DFT results

tetragonal PdRuZrSi2 (space group No. 119) by GGA-PBE => density 7.500 g cm⁻³, avg. NN distance r_NN 2.491 Å, a-axis length 3.952 Å, unit cell dimension c 10.06 Å, mean distance between the palladium site and the 4 closest atoms 2.396 Å
molybdic oxide-II (space group No. 11) by GGA-PBEsol => theoretical E_gap 1.7 eV [experimental value: MoO3 (orthorhombic alpha-MoO3, Pnma): band gap 3.2 eV]
rhombohedral HfCs4GeCl12 (space group No. 166) by PET-OMat-S (machine-learned potential) => elastic modulus C44 4.11 GPa
TiSnSi2O8 (space group Pmmm) by GGA-PBEsol => lowest Γ-point phonon frequency excluding acoustic modes (imaginary reported as negative) 17.24 cm^-1, average ε_∞ 4.810, polarization-averaged long-wavelength refractive index 2.193